Volume: calculated and measured

### KAuSe2 (P4/mbm)
| source | value | notes |
|---|---|---|
| DFT (LDA) | 25.2 Å³/atom | calculated |
| DFT-HSE06 | 28.7 Å³/atom | calculated |
| DFT-PBE | 29.25 Å³/atom | calculated |
| DFT-r2SCAN | 27.91 Å³/atom | calculated |
| MS1 | 28.89 Å³/atom | calculated |
| measured | 27.16 Å³/atom | diffraction |

### La2CuO4 (Fmmm)
| source | value | notes |
|---|---|---|
| revPBE | 14.94 Å³/atom | calculated |
| MACE-MPA-0 (machine-learned potential) | 14.67 Å³/atom | calculated |
| PET-OMat-S (machine-learned potential) | 14.57 Å³/atom | calculated |
| PBE+U | 14.55 Å³/atom | calculated |
| DFT-PBEsol | 14 Å³/atom | calculated |
| measured | 13.65 Å³/atom | diffraction |

### nantokite (CuCl)
| source | value | notes |
|---|---|---|
| DFT-PBEsol | 18.56 Å³/atom | calculated |
| PBE0 | 20.14 Å³/atom | calculated |
| DFT-r2SCAN | 19.22 Å³/atom | calculated |
| DFT (LDA) | 17.75 Å³/atom | calculated |
| DFT-PBE | 20 Å³/atom | calculated |
| measured | 19.90 Å³/atom | diffraction |

### C5H7N3O2 (P-1)
| source | value | notes |
|---|---|---|
| r²SCAN+rVV10 | 8.68 Å³/atom | calculated |
| measured | 9.54 Å³/atom | 293 K, diffraction |